First-principles data

barium titanium tin oxide (Ba2TiSnO6) [P4/mmm], +1% biaxial strain in the (001) plane by rigid-ion Morse (force field) → E(ε) − E(0) 2.059 meV/atom, half-trace of the in-plane stress tensor (compression negative) 2.420 GPa
cadmium zinc telluride (Cd4ZnTe5) [R3m] by Stillinger-Weber (force field) (remark: without LO-TO splitting) → top zone-centre optical mode 260 1/cm
Hf2SiN4 [Cc] by DFT (PBE) → density 8.807 g/cm^3, average distance from each atom to its closest neighbor 1.885 Å, length of lattice vector a 6.756 Å, b lattice parameter 10.48 Å, c-axis length 5.765 Å, lattice parameter β (conventional cell) 125.4 deg
Ta-Nb-W compound TaNbW2 [P2/m] by LAK → density of states within about 0.2 eV of the Fermi energy 0.738 states/eV per atom
InGa3Al2N6 [Pm], +2% uniaxial strain along [010] by HSE06@PBE → theoretical band gap E_g 2.71 eV
AlIn2As2Sb [P3m1], -2.4% biaxial strain in the (0001) plane, other dimensions held by DFT (PBEsol) → lowest zone-centre optic mode frequency (negative when imaginary) 29.13 1/cm
Ni2In-type CoMnGe, +2.4% biaxial strain in the (0001) plane, other dimensions held by DFT (PBE) → density of states within about 0.2 eV of the Fermi energy 0.758 states/eV per atom, spin polarisation in the vicinity of the Fermi level -7.95 %, max. atomic spin moment m_s 2.862 μB, E(ε) − E(0) 17.96 meV/atom, half-trace of the in-plane stress tensor (compression negative) 9.293 GPa; vs experimental value: CoMnGe (hexagonal Ni2In-type, P63/mmc): ordered moment = 2.4 μB (for Mn, NMR)
β-quartz SiO2 by WC → energy relative to the Pna21 phase 6.39 meV/atom
γ-Mg2SiO4, -1.6% uniaxial strain along [110] by rigid-ion Morse (force field) → E(ε) − E(0) 2.062 meV/atom, applied uniaxial stress (σ > 0 for tension) -4.331 GPa
strontium copper antimonide (SrCu2Sb2) [P4/nmm], +1% biaxial strain in the (001) plane by DFT-LDA → density of states within about 0.2 eV of the Fermi energy 0.320 states/eV per atom
MgZnO2 [P3m1], +2% biaxial strain in the (0001) plane by PET-MAD-S 1.6 (machine-learned potential) → atomic volume 12.0 Å^3/atom
Pt-Cd-Ga compound Pt3Cd3Ga2 [Pmm2] by DFT (PBE) → atomic volume 18.5 Å^3/atom
half-Heusler PtYSb, +1% biaxial strain in the (001) plane by HSE06 hybrid DFT → theoretical min. direct gap 0.859 eV; vs experimental value: unstrained PtYSb (F-43m): band gap = 0.16 eV (high-temperature resistivity)
Co-Ag-Au compound Co5Ag6Au [P3m1] by PET-OMat-S (machine-learned potential) → lowest zone-centre optic mode frequency (negative when imaginary) 17.07 1/cm
ZnTlGaO4 [R3m] by DFT (PBEsol) (remark: doubtful: the gap is so narrow that the bands may be inverted) → direction-averaged hole mass m_h (harmonic mean) 0.428 m₀
zirconium vanadium silicide (ZrVSi) [P4/nmm], +3% shear strain between [001] and [100] by DFT (PBE) → average distance from each atom to its closest neighbor 2.596 Å, distance from vanadium to the closest atom in its first coordination shell 2.534 Å, maximum distance from V to its first-shell neighbors 2.617 Å